First-principles data

Formula & Space group & Case & measured & Theory & Remark & Magnetic moment per atom [μB/atom] \\
\hline
MnRh2 & C2/m & lattice parameters set to MnPd2 values & - & GGA-PBEsol & - & 1.0 \\
Fe7Mn & Im-3m & - & - & DFT-LDA & - & 1.8 \\
L21 HfCo2Ga & - & uniaxially strained by -2% along [111] & unstrained HfCo2Ga (Fm-3m): saturation moment per atom = 0.15 μB & AM05 & - & 0.2 \\
VWO5 & Amm2 & lattice parameters set to RuWO5 values & - & r2SCAN meta-GGA & - & 0.1 \\
FePO & P21/c & - & - & mTASK & - & 0.3 \\
WFe2Ni & P4/mmm & 2.5 GPa & - & WC & - & 0.4 \\
La2FeCoO6 & R-3 & - & - & r2SCAN meta-GGA & - & 0.5 \\
MnFe2CuN & P4/mmm & - & - & PBEsol+SOC & - & 1.5 \\
CaEuPdPtGe6 & Amm2 & - & - & r2SCAN meta-GGA & - & 0.7 \\
CoPt2Ni & P-1 & - & - & PBEsol+SOC & - & 0.8 \\
ordered CuSn0.5Si0.5O3 & Pmm2 & under +0.75% shear between [100] and [010] & - & SCAN & not the ground state & 0.2 \\
Ti4PdAg3 & P4/mmm & lattice parameters set to Sc4PdAg3 values & - & WC & - & 0.5 \\
gamma′-Fe3PtN & - & - & saturation moment per atom = 1.55 μB & GGA-PBEsol & - & 1.6 \\
MgLaMn2Al & F222 & - & - & HSE06 hybrid DFT & doubtful: this method may have relaxed the cell to another structure than the given one & 1.8 \\
ScRuCo2C & P4/mmm & -1% (001) biaxial strain & - & TASK & - & 0.2 \\
MnSiO3 & R-3 & +0.8% biaxial strain in the (0001) plane & - & OFR2 & - & 0.0 \\